| Crystal | Space group | System | measured | Theory | Remark | Result |
|---|---|---|---|---|---|---|
| ordered W0.5Mo0.5Se1.5Te0.5 | #156 | Bi_Mo, 1 in 4 | - | rev-vdW-DF2 | - | a-axis lattice constant 3.402 Å; unit-cell edge length c 13.55 Å; average nearest-neighbor distance at the 6-coordinate dopant site 2.924 Å; per-atom volume change ΔV/V0 4.269 % |
| CdI2-type tin(IV) selenide | - | 2D sheet, 3 layers | - | PBEsol+D3(BJ)+SOC | - | ionization energy 5.88 eV |
| WMo3 | Cmme | (110) surface, 7.8 Å film | - | PET-OMat-S (machine-learned potential) | - | surface formation energy 3.06 J/m² |
| ordered Hg0.25Zn0.75S | #156 | Au_Zn (site 5 of 6), 5.56% Au | - | r²SCAN | - | calculated E_gap (HOMO-LUMO) 0.000 eV |
| RhCo(11-20) surface | #166 | 9.1 Å film | - | GGA-PBE | - | vacuum work function 4.46 eV |
| rhombohedral barium titanium oxide | - | v_O×, 35-atom cell | - | GGA-PBEsol | - | average outward displacement of the defect's nearest neighbors 0.235 Å; greatest distance moved by any host atom 0.327 Å |
| W3MoS8 | Cm | sheet, 1 layer | - | PBE+D3(BJ) | - | cleavage energy 0.55 J/m² |
| thallium metal | - | slab model of the (0001) surface, about 14 Å thick, with In for the outermost Tl | - | GGA-PBE | - | vacuum work function 3.74 eV |
| IrCo2Ni | - | slab model of the (100) surface, about 10 Å thick ({100} on the underlying tetragonal axes) | - | GGA-PBEsol | - | net magnetic moment μ 1.12 μB per atom |
| ordered In0.5Ga0.5S | #160 | 2D sheet, 2 layers | - | PBE+D3(BJ) | doubtful | ionization energy 5.70 eV |
| theta-tantalum mononitride | #187 | - | volume = 10.78 Å³/atom (diffraction) | GGA-PBE | - | volume 10.9 Å3/atom |
| GaAlS3 | C2/m | neutral Al interstitial, 30-atom cell | - | GGA-PBE | - | greatest distance moved by any host atom 2.027 Å |
| Be2SiGeAs4 | I-4 | - | - | HSE06@PBE | - | calculated band gap 1.13 eV |
| Si2CGe(11-20) surface | #156 | 5.2 Å film | - | GGA-PBEsol | - | vacuum work function 5.00 eV |
| Ba2CoO4 | #62 | v_O× (5-fold site), 28-atom cell | - | PBE+U | not the ground state | total spin magnetic moment of the cell 18 Bohr magnetons; largest on-site spin moment 3.126 Bohr magnetons |
| PbSnSeTe | #160 | Sb_Sn, 1 in 7 | - | GGA-PBE | doubtful: the cells may differ in a second way, such as a distortion that only some of them made, so their differences needn't come from the stated change | per-atom volume change ΔV/V0 -1.097 % |
| lead(II) selenide | #63 | 2D sheet, 3 layers | PbSe (Fm-3m): electron affinity = 4.2 eV | PW91 | - | CBM depth below vacuum 3.51 eV |
| TaNb2N3 | #38 | - | - | GGA-PBE | - | density of states N(E) averaged over approximately EF ± 0.4 eV 0.104 states/eV per atom |
| OsGa3(001) surface | #136 | 16.9 Å film | - | SevenNet-l3i5 (machine-learned potential) | - | surface formation energy 0.97 J/m² |
| hcp Co | P63/mmc | (10-10) surface, 13.0 Å film | Co (P63/mmc): work function = 5 eV (UPS) | GGA-PBE | - | vacuum work function 4.71 eV |
| ordered InSe0.5S0.5 | #31 | - | - | RPBE | - | hole effective mass (harmonic mean over directions) 0.307 m_e |
| ordered Ga0.5Al0.5P(100) surface | #115 | 13.6 Å film | - | HSE06@PBE | - | ionization energy 5.97 eV |
| InGa2Al3N6(010) surface | #8 | 4.8 Å film | - | GGA-PBEsol | - | surface formation energy 2.17 J/m² |
| Ge2NCl | #31 | 2D sheet, 1 layer | - | GGA-PBE | - | CBM depth below vacuum 4.30 eV |